[MN12-SX] orthorhombic Al₂GaN₃ in Immm, no. 71, -1.6% axial strain in the [010] direction: theoretical E_g = 4.59 eV [expt.: Al2GaN3 (alloy, P63mc): band gap = 4.87 eV (film, optical transmittance and reflectance)]
[WC+SOC] LaAl3 in Pm-3m: theoretical E_g = 0.00 eV
[r2SCAN+rVV10] trigonal Al₄N₃P in P3m1, no. 156: theoretical E_g = 0.00 eV
[HSE06 hybrid DFT] hexagonal Nb₂CSb in P6₃/mmc, no. 194, cell parameters taken from Hf₂CSb: theoretical E_g = 0.00 eV